Compound & Space group & Method & Result & experiment \\
\hline
cubic Co2VGa & Fm-3m & r2SCAN+rVV10 & lattice parameter a 5.701 angstrom & a = 5.779 Å \\
orthorhombic CsErZnTe3 & Cmcm & PBE & lattice parameter a 4.415 angstrom; lattice parameter b 17.347 angstrom; c 11.668 angstrom & a = 4.36, b = 16.706, c = 11.534 Å (153 K, diffraction, on the paper's own axes) \\
Th2S3 & Pnma & HSE06 & lattice parameter a 10.811 angstrom; lattice parameter b 3.917 angstrom; c 10.924 angstrom & a = 10.99, b = 3.96, c = 10.85 Å (diffraction, on the paper's own axes) \\
chlorargyrite (AgCl) & - & BEEF-vdW & lattice parameter a 5.702 angstrom & a = 5.549 Å (chlorargyrite, rock salt, 299 K, X-ray diffraction) \\
antifluorite Be2C & - & r2SCAN+D4 & lattice parameter a 4.311 angstrom & a = 4.33 Å (CaF2 type) \\
B33 ZrNi & Cmcm & PBE & lattice parameter a 3.301 angstrom; lattice parameter b 10.001 angstrom; c 4.075 angstrom & a = 3.268, c = 4.101 Å (on the paper's own axes) \\
GdCd4O(BO3)3 & Cm & RPBE & lattice parameter a 8.157 angstrom; lattice parameter b 16.250 angstrom; c 3.591 angstrom; β 101.05 ° & - \\
tetragonal KO2 & I4/mmm & rev-vdW-DF2 & lattice parameter a 3.868 angstrom; c 6.658 angstrom & a = 5.704 Å (low-temperature, CaC2 type, larger face-centred tetragonal cell) \\
kyawthuite (BiSbO4) & C2/c & BLYP & lattice parameter a 12.331 angstrom; lattice parameter b 5.025 angstrom; c 5.776 angstrom; β 101.74 ° & b = 4.878 Å (single crystal, single-crystal XRD, on the paper's own axes) \\
orthorhombic LuFeO3 & Pnma & PBE0 & lattice parameter a 5.543 angstrom; lattice parameter b 7.584 angstrom; c 5.209 angstrom & a = 5.547, b = 7.565, c = 5.213 Å (diffraction, on the paper's own axes) \\
tetragonal Cs5P5Se12 & P-4 & MS2 & lattice parameter a 14.205 angstrom; c 7.638 angstrom & a = 13.968, c = 7.546 Å (292 K, diffraction) \\
monoclinic KEuGeS4 & P21 & r2SCAN & lattice parameter a 6.665 angstrom; lattice parameter b 6.752 angstrom; c 8.613 angstrom; β 107.41 ° & - \\
orthorhombic LaTe3 & Cmcm & PBE0 & lattice parameter a 4.429 angstrom; lattice parameter b 27.316 angstrom; c 4.394 angstrom & a = 4.392, b = 26.245, c = 4.417 Å (powder XRD, on the paper's own axes) \\
cubic ReSi & P213 & PBE & lattice parameter a 4.798 angstrom & a = 4.774 Å (FeSi type) \\
rock-salt EuTe & - & HSE06+D3 & lattice parameter a 6.476 angstrom & a = 6.6 Å (NaCl type, 298 K) \\
pyrite FeS2 & - & r2SCAN+rVV10 & lattice parameter a 5.386 angstrom & a = 5.4 Å (pyrite) \\
L12 ZrRh3 & Pm-3m & SCAN & lattice parameter a 3.918 angstrom & a = 3.927 Å (Cu3Au type) \\
ZrCl3 & P63/mcm & r2SCAN0 & lattice parameter a 6.596 angstrom; c 6.085 angstrom & a = 6.36 Å (β-TiCl3 type, X-ray diffraction) \\
farringtonite Mg3(PO4)2 & P21/c & r2SCAN+rVV10 & lattice parameter a 5.082 angstrom; lattice parameter b 8.169 angstrom; c 8.815 angstrom; β 121.25 ° & a = 5.077, b = 8.231, c = 8.833 Å (monoclinic alpha phase, powder XRD, on the paper's own axes) \\
α-Bi2O3 & P21/c & AM05 & lattice parameter a 5.858 angstrom; lattice parameter b 8.211 angstrom; c 7.468 angstrom; β 112.52 ° & a = 5.849, b = 8.166, c = 7.51 Å (monoclinic alpha, P21/c setting, on the paper's own axes) \\
orthorhombic CrCl2 & Pnnm & vdW-DF-cx & lattice parameter a 5.881 angstrom; lattice parameter b 6.547 angstrom; c 3.388 angstrom & a = 6.624, b = 5.974, c = 3.488 Å (X-ray powder diffraction, on the paper's own axes) \\
1T-ZrSe2 & P-3m1 & LAK & lattice parameter a 3.862 angstrom; c 6.422 angstrom & a = 3.771, c = 6.129 Å \\
rutile NiF2 & P42/mnm & r2SCAN-L & lattice parameter a 4.666 angstrom; c 3.089 angstrom & a = 4.65, c = 3.08 Å (rutile) \\
monoclinic Cu2GeS3 & - & LDA & lattice parameter a 6.320 angstrom; lattice parameter b 11.007 angstrom; c 6.350 angstrom; β 109.25 ° & a = 5.3 Å (on the paper's own axes) \\
ceria (CeO2) & - & r2SCAN+D4 & lattice parameter a 5.426 angstrom & a = 5.41 Å (fluorite, X-ray diffraction) \\
hexagonal Hf5Sn3 & P63/mcm & revPBE & lattice parameter a 8.494 angstrom; c 5.765 angstrom & a = 8.36, c = 5.71 Å (D8_8) \\
orthorhombic IrS2 & Pnma & HSE06+D3 & lattice parameter a 19.497 angstrom; lattice parameter b 3.538 angstrom; c 5.554 angstrom & a = 19.791, b = 3.567, c = 5.624 Å (diffraction, on the paper's own axes) \\
cubic YbB6 & Pm-3m & r2SCAN+D3 & lattice parameter a 4.095 angstrom & a = 4.148 Å (CaB6 type, 300 K) \\
spinel CoCr2O4 & Fd-3m & rVV10 & lattice parameter a 8.381 angstrom & a = 8.336 Å (spinel) \\
LiSrBO3 & P21/c & AM05 & lattice parameter a 6.593 angstrom; lattice parameter b 6.642 angstrom; c 7.809 angstrom; β 123.87 ° & a = 6.476, b = 6.684 Å (diffraction, on the paper's own axes) \\
C15 PrPt2 & - & BEEF-vdW & lattice parameter a 7.882 angstrom & a = 7.709 Å \\
orthorhombic Ga2Sn2S5 & Pna21 & PBE0 & lattice parameter a 12.597 angstrom; lattice parameter b 6.346 angstrom; c 11.003 angstrom & a = 12.41, b = 6.22, c = 10.88 Å (diffraction, on the paper's own axes) \\